First-principles data

compound; symmetry; case; functional; remark; volume [Å³ per atom]; experimental value
tetragonal ordered Sn0.5Si0.5O2; I-4; at 5 GPa; PBEsol+D3(BJ); doubtful: it relaxed to a cell whose proportions differ from the given one's by over 8%; 12.7; -
tetragonal Ir5CuAl4; P4/mmm; -; N12; -; 13.2; -
Al2PAs; P-4m2; -; PBEsol+D3(BJ); -; 21.1; -
tetragonal Cd4SnSe5; I4/mmm; -; HSE06 hybrid DFT; -; 23.8; -
Ag2In2Se3S; Pm; -1% uniaxial strain along [010]; PET-OMat-S (machine-learned potential); -; 28.3; -
rhombohedral PbSnSSe; R3m; at 1 GPa; PET-OMAD-S (machine-learned potential); -; 25.5; -
tetragonal BaO2; I4/mmm; +0.75% uniaxial strain along [110]; PBEsol+D3(BJ); -; 16.0; unstrained BaO2 (I4/mmm): volume = 16.52 Å³/atom (diffraction)
tetragonal TaO; P4/nmm; -; AM05; -; 11.2; TaO (Fm-3m): volume = 10.81 Å³/atom (diffraction)